We ran r2SCAN+D3(BJ) on CH3BrClF (Pnma) (remark: without LO-TO splitting) and found that its highest phonon wavenumber at q = 0 (without LO–TO splitting) is 3198 1/cm. We ran PBEsol on RbSeO2F (P2_1/m) (-1.6% biaxial strain in the (001) plane) (remark: doubtful) and found that its direction-averaged hole mass mh (harmonic mean) is 3.470 m0. When CuTl5 (P4/mmm) is calculated with HSE06, the near-Fermi-level density of states (DOS, window half-width ≈ 0.2 eV) is 0.394 states/eV per atom. We ran r²SCAN on Fe6Pt5Ni (Immm) (-1% biaxial strain in the (100) plane) and found that its near-Fermi-level density of states (DOS, window half-width ≈ 0.4 eV) is 0.622 states/eV per atom, its degree of spin polarisation around EF is -56.18 %, its largest single-site spin moment (m_max) is 3.256 Bohr magnetons, its strain energy Es is 1.945 meV per atom and its mean in-plane stress σ∥ (positive = tensile) is -2.410 GPa. When Pb4CdSe5 (R-3m) is calculated with WC (remark: doubtful: it includes the strain energy of another functional's geometry), the E_form is -0.58 eV atom⁻¹. When PrNiSi (P4/nmm) is calculated with PET-OMat-S (machine-learned potential), the single-crystal elastic constant C44 is 31.33 GPa, the Poisson's ratio (Voigt–Reuss–Hill average) is 0.285, the longitudinal wave speed cL in a polycrystal is 4.134 km/s, the shear sound speed (polycrystalline) is 2.267 km/s and the Debye temperature from elastic constants is 279.9 K. When 3R graphite (C) (-2% uniaxial strain along [0001]) is calculated with rev-vdW-DF2, the volume per atom is 8.6 Å^3/atom. In the lab, unstrained C (R-3m) shows a volume of 8.74 Å³/atom (diffraction). When Sc5Sb (Cmmm) is calculated with r²SCAN, the near-Fermi-level density of states (DOS, window half-width ≈ 0.2 eV) is 1.519 states/eV per atom. When Hf4Ru3Co (Pmmm) (-1% biaxial strain in the (001) plane) is calculated with r²SCAN, the magnetization M is 0.16 Bohr magnetons per atom. When cubic FeZrF6 is calculated with r²SCAN, the volume per atom is 16.7 Å^3/atom. When Ba2UP2O10 (C2/m) (+2.25% biaxial strain in the (100) plane) is calculated with HSE06, the lattice constant a is 12.45 Å, the unit-cell parameter b is 5.627 Å, the lattice parameter c is 7.201 Å, the mass density is 4.969 g cm⁻³, the average nearest-neighbor distance is 1.726 Å and the shortest center-to-vertex distance in the Ba coordination polyhedron is 2.620 Å. In experiments on Ba2UP2O10 (C2/m), a = 12.602, b = 5.388, c = 6.953 Å (293 K, X-ray diffraction, on the paper's own axes). When CsCl-type FeSi is calculated with OFR2, the near-Fermi-level density of states (DOS, window half-width ≈ 0.2 eV) is 0.340 states/eV per atom and the average Fermi velocity is 1.710 10⁵ m/s.